Computed values

compound & symmetry & case & theory & remark & result & observed \\
\hline
rutile NiF2 & P42/mnm & -1.6% biaxial strain in the (001) plane & GGA-PBEsol & - & lowest Γ-point phonon frequency excluding acoustic modes (imaginary reported as negative) 52.98 cm-1 & - \\
ordered InSe0.5S0.5 & - & 2D sheet, +1.2% in-plane biaxial strain & PET-MAD-S 1.6 (machine-learned potential) & - & lowest Γ-point phonon frequency excluding acoustic modes (imaginary reported as negative) 36.69 cm-1 & - \\
B5N2Sb3 & Imm2, No. 44 & - & PET-MAD-S 1.6 (machine-learned potential) & - & lowest Γ-point phonon frequency excluding acoustic modes (imaginary reported as negative) -417.2 cm-1 & - \\
TiBiAl2O6 & R3, No. 146 & - & CHGNet 0.3.0 (machine-learned potential) & - & lowest Γ-point phonon frequency excluding acoustic modes (imaginary reported as negative) 82.24 cm-1 & - \\
WS3 & Pm-3m, No. 221 & biaxial ε∥ = +1.2%, (111) plane & GGA-PBEsol & doubtful & lowest Γ-point phonon frequency excluding acoustic modes (imaginary reported as negative) 50.85 cm-1 & - \\
TiSiC2 & R3m, No. 160 & biaxial ε∥ = +2%, (0001) plane & GGA-PBEsol & - & lowest Γ-point phonon frequency excluding acoustic modes (imaginary reported as negative) 175.3 cm-1; relative permittivity εr (electronic contribution, averaged over directions) 13.10; orientationally averaged refractive index in the long-wavelength limit 3.620 & - \\
NaCl-type LuBi & - & under uniaxial strain of -0.8% in the [111] direction & WC & - & lowest Γ-point phonon frequency excluding acoustic modes (imaginary reported as negative) 121.1 cm-1 & - \\
NaLiAl2O4 & C2/m, No. 12 & shear strain of +1.2% between the [001] and [010] directions & SevenNet-l3i5+D3(BJ) (machine-learned potential) & - & lowest Γ-point phonon frequency excluding acoustic modes (imaginary reported as negative) 205.4 cm-1 & - \\
SnSi5Ge6 & Pmm2, No. 25 & - & SevenNet-0 (machine-learned potential) & - & lowest Γ-point phonon frequency excluding acoustic modes (imaginary reported as negative) 52.39 cm-1 & - \\
CoCl2 & - & 2D sheet, ΔL/L0 = +2% along the in-plane direction orthogonal to a shortest lattice vector, other dimensions clamped & MACE-MPA-0 (machine-learned potential) & - & lowest Γ-point phonon frequency excluding acoustic modes (imaginary reported as negative) 138.3 cm-1 & - \\
ScAl3N4 & Pm-3m & at 12 GPa & GGA-PBE & - & lowest Γ-point phonon frequency excluding acoustic modes (imaginary reported as negative) 263.2 cm-1; relative permittivity εr (electronic contribution, averaged over directions) 6.469; orientationally averaged refractive index in the long-wavelength limit 2.543; birefringence Δn (ne − no) 0.000 & - \\
rock-salt GdN & - & biaxial ε∥ = -0.5%, (110) plane & GGA-PBE & - & lowest Γ-point phonon frequency excluding acoustic modes (imaginary reported as negative) 122.7 cm-1 & - \\
Si & - & 2D sheet & r²SCAN & - & lowest Γ-point phonon frequency excluding acoustic modes (imaginary reported as negative) -99.64 cm-1 & - \\
GdSc3O6 & Cm, No. 8 & - & MACE-MPA-0 (machine-learned potential) & - & lowest Γ-point phonon frequency excluding acoustic modes (imaginary reported as negative) 69.81 cm-1 & - \\
GaTe & - & sheet, +0.75% biaxial strain in its plane & PET-OMat-S (machine-learned potential) & - & lowest Γ-point phonon frequency excluding acoustic modes (imaginary reported as negative) 41.85 cm-1 & - \\
WPBi & Pmn21, No. 31 & - & PET-OMAD-S (machine-learned potential) & - & lowest Γ-point phonon frequency excluding acoustic modes (imaginary reported as negative) 47.30 cm-1 & - \\
Ga2CS & R3m, No. 160 & - & PET-MAD-S 1.6 (machine-learned potential) & - & lowest Γ-point phonon frequency excluding acoustic modes (imaginary reported as negative) 108.2 cm-1 & - \\
InGaAlP3 & P3m1 & - & GGA-PBE & - & lowest Γ-point phonon frequency excluding acoustic modes (imaginary reported as negative) 59.74 cm-1 & - \\
MgZr & R-3m, No. 166 & - & PET-OMat-S (machine-learned potential) & - & lowest Γ-point phonon frequency excluding acoustic modes (imaginary reported as negative) 117.4 cm-1 & - \\
ordered Ge0.5Si0.5O2 & P21, No. 4 & biaxial ε∥ = -1.5%, (001) plane & GGA-PBEsol & - & lowest Γ-point phonon frequency excluding acoustic modes (imaginary reported as negative) 67.21 cm-1 & - \\
Ga7P2As5 & R3m, No. 160 & - & PET-OMat-S (machine-learned potential) & - & lowest Γ-point phonon frequency excluding acoustic modes (imaginary reported as negative) 34.56 cm-1 & - \\
ZrGeO4 & Cmmm, No. 65 & - & MACE-MPA-0 (machine-learned potential) & - & lowest Γ-point phonon frequency excluding acoustic modes (imaginary reported as negative) 134.6 cm-1 & - \\
FePtNi6 & Pmm2, No. 25 & - & MACE-MPA-0 (machine-learned potential) & - & lowest Γ-point phonon frequency excluding acoustic modes (imaginary reported as negative) 110.2 cm-1 & - \\
ZrTaNb2N4 & P4/mmm & - & SevenNet-0 (machine-learned potential) & - & lowest Γ-point phonon frequency excluding acoustic modes (imaginary reported as negative) -108.8 cm-1 & - \\
B1 MgO & - & biaxial ε∥ = -1.2%, (001) plane & GGA-PBE & - & lowest Γ-point phonon frequency excluding acoustic modes (imaginary reported as negative) 341.3 cm-1; relative permittivity εr (electronic contribution, averaged over directions) 3.143; orientationally averaged refractive index in the long-wavelength limit 1.773; birefringence Δn (ne − no) 0.014 & unstrained MgO (Fm-3m): electronic permittivity = 2.95 (square of refractive index), refractive index = 1.735 (at 589 nm) \\
HfPtSi & Pnma, No. 62 & biaxial ε∥ = +1%, (001) plane & PET-OMat-S+D3(BJ) (machine-learned potential) & - & lowest Γ-point phonon frequency excluding acoustic modes (imaginary reported as negative) 80.86 cm-1 & - \\
AuCo4GaS8 & F-43m, No. 216 & - & GGA-PBE & - & lowest Γ-point phonon frequency excluding acoustic modes (imaginary reported as negative) 73.83 cm-1; birefringence Δn (ne − no) 0.000 & - \\
ZnO & P42/mnm, No. 136 & under uniaxial strain of +2% in the [001] direction & RPBE & - & lowest Γ-point phonon frequency excluding acoustic modes (imaginary reported as negative) 34.98 cm-1 & - \\
Al3NP2 & P3m1 & - & r²SCAN & - & lowest Γ-point phonon frequency excluding acoustic modes (imaginary reported as negative) 99.88 cm-1 & - \\
P2MnFeO6 & R3m & - & PET-OMat-S (machine-learned potential) & - & lowest Γ-point phonon frequency excluding acoustic modes (imaginary reported as negative) -76.56 cm-1 & - \\
SnCdSSe & Pmm2 & - & PET-OMat-S (machine-learned potential) & - & lowest Γ-point phonon frequency excluding acoustic modes (imaginary reported as negative) 32.70 cm-1 & - \\
InAlAsSb & Pmm2, No. 25 & - & GGA-PBE & - & lowest Γ-point phonon frequency excluding acoustic modes (imaginary reported as negative) 57.82 cm-1 & - \\